Computed values

When BiSeBr in Pnma (+0.8% uniaxial strain along [100]) is calculated with PBE+D3(BJ), the calculated Eg is 1.5 eV. In experiments on unstrained BiSeBr (Pnma), the optical gap is 1.5 eV (light polarised E parallel to c).
When Sc2O3 in R-3c is calculated with LDA, the calculated Eg is 4.1 eV. When Sc2O3 (Ia-3) is measured, the optical gap is 5.65 eV (polycrystal, Tauc analysis of the UV absorption edge).
We ran r²SCAN on A15 trichromium silicide (biaxially strained by -2% in the (110) plane) and found that its calculated Eg is 0.0 eV. Measurements on unstrained Cr3Si (A15, Pm-3n) find a band gap of 0 eV (metallic, no gap).
When a sheet of Pt3TeS2Se3 (-2% biaxial strain in its plane) is calculated with PBE0@PBE, the calculated Eg is 2.4 eV.
We ran PBEsol on Ba3Sn2TiO9 in P4/mmm (biaxially strained by +1.6% in the (100) plane) and found that its calculated Eg is 1.3 eV.
We ran PBE0@PBE on rock-salt barium oxide in Fm-3m (at 4 gigapascals) and found that its calculated Eg is 4.1 eV. Experimentally, BaO (NaCl structure, Fm-3m) at ambient pressure has a band gap of 3.98 eV (2 K, direct, at X).
When calcium stannate in R-3 is calculated with HSE06@PBE, the calculated Eg is 4.7 eV. In the lab, it shows a band gap of 4.4 eV (powder, optical absorption).
We ran WC on MgSc2V2Cd in Cmmm and found that its calculated Eg is 0.0 eV.